Simulation summary

Task: estimate the PET-OMat-S (machine-learned potential) result for ordered W0.5Mo0.5Si2 (C2/m).
Answer: atomic volume 14 Å3/atom

Task: estimate the DFT-PBE result for Ca2N (R-3m).
Answer: atomic volume 24 Å3/atom
In experiments on Ca2N (R-3m), the volume is 24.02 Å³/atom (298 K, diffraction).